Calculated properties

| Compound | Space group | Theory | Mean atomic volume [Å³/atom] | experiment |
|---|---|---|---|---|
| rhombohedral Ge1 Se1 | R3̄m, rhombohedral | r2SCAN+rVV10 | 24 | Ge1 Se1 (Pnma): volume 22.91 Å³/atom (diffraction) |